DFT results

Within rVV10+SOC, Mg2Hg2STe3 [Pmm2] is found to have a V/N of 32.6 Å³/atom.
CrB-type ScSi [Cmcm] (uniaxially strained by -3% along [010]) was studied in HISS, where its V/N equals 17.5 Å³/atom.
Within HSE12s, MnP-type NiSi [Pnma] ((001) plane strained biaxially by +4.5%) (remark: doubtful: it relaxed to a cell whose proportions differ from the given one's by over 8%) is found to have a V/N of 12.3 Å³/atom. Experimentally, unstrained NiSi (Pnma) has a volume of 12.09 Å³/atom (diffraction).
Within DFT (LDA), Fe3RuAl8 [Immm] is found to have a V/N of 12.5 Å³/atom.
Ga3P2Sb [P-4m2] was studied in PET-MAD-S 1.6+D3(BJ) (machine-learned potential), where its V/N equals 22.5 Å³/atom.
Within r²SCAN+SOC, Cu3VS3Se [R3m] (+0.75% uniaxial strain along [11-20]) is found to have a V/N of 20.0 Å³/atom.
InSnSb [F-43m] was studied in MS2, where its V/N equals 31.0 Å³/atom.
Within MACE-MPA-0 (machine-learned potential), NaSr2SbO [P4/mmm] is found to have a V/N of 25.0 Å³/atom.
Within SCAN, NbIr3 [Pm-3m] ((001) plane strained biaxially by +0.75%) is found to have a V/N of 14.4 Å³/atom. Experiment gives unstrained NbIr3 (Pm-3m) a volume of 14.72 Å³/atom (diffraction).
Within optB88-vdW, ZrSn2Te6 [P-31m] is found to have a V/N of 32.4 Å³/atom.
LaYRuPd [F-43m] was studied in OFR2, where its V/N equals 21.4 Å³/atom.
Within optB88-vdW, Ru3Ge2 [P-3m1] is found to have a V/N of 15.6 Å³/atom.